CaTi2O4 (Cmcm) was studied in WC, where its density of states within about 0.4 eV of the Fermi energy equals 0.434 states/eV per atom.
La2Fe2O3S2 (I4/mmm) (spins ferromagnetic) was studied in DFT-HSE06, where its largest local spin magnetic moment μ_spin equals 3.567 μB. Experiment gives La2Fe2O3S2 (anti-Sr2MnO2Mn2Sb2 type, tetragonal, I4/mmm) an ordered moment of 3.3 μB (for Fe, 1.8 K, neutron powder diffraction).
Ga3Al2P4Sb (Imm2) was studied in GFN1-xTB (tight binding), where its elastic-constant Debye temperature TD equals 327.9 K.
tetragonal cesium lead bromide (-3% uniaxial strain along [001]) was studied in TASK, where its conduction-band effective mass equals 0.32 m₀.
Al2GaP2As (I4mm) (+0.5% biaxial strain in the (110) plane) was studied in DFT-r2SCAN, where its cell volume per atom equals 17.1 Å^3/atom.
BePbN2 (I-42d) was studied in HSE03, where its calculated direct band gap equals 1.012 eV.
Within r2SCAN50, Ge6TiTe8 (R-3) is found to have a calculated direct band gap of 3.003 eV.
CsTlRuBr6 (F-43m) was studied in DFT-PBEsol, where its cell volume per atom equals 30.2 Å^3/atom.
MgSc3C (Cmmm) (on the lattice of MgSc3O) was studied in DFT-PBEsol, where its calculated band gap equals 0.00 eV.
Within DFT (LDA), Mn2CuPdNi2 (P4/mmm) (at 4 GPa) is found to have a density of states within about 0.2 eV of the Fermi energy of 0.581 states/eV per atom, a spin polarization around the Fermi energy of -21.75 % and a largest local spin magnetic moment μ_spin of 3.445 μB.
Within DFT-PBEsol, tetragonal perovskite potassium niobate (+5.4% shear strain between [110] and [001]) is found to have a calculated direct band gap of 2.824 eV.
IrAl2 (Fm-3m) was studied in MACE-MPA-0 (machine-learned potential), where its longitudinal sound speed in the polycrystalline material equals 4.964 km s⁻¹, its polycrystalline shear wave velocity equals 2.348 km s⁻¹ and its elastic-constant Debye temperature TD equals 305.8 K.
SnMo3S6Te2 (P3m1) was studied in optB86b-vdW, where its density of states within about 0.4 eV of the Fermi energy equals 0.117 states/eV per atom.
PbCa3S4 (Cmmm) was studied in DFT-PBEsol, where its cell volume per atom equals 23.3 Å^3/atom.
Within DFT (LDA), Ge5C7 (Cm) is found to have a cell volume per atom of 10.6 Å^3/atom.
SrSnZr2O6 (R3) was studied in LDA+U, where its conduction-band effective mass equals 1.93 m₀.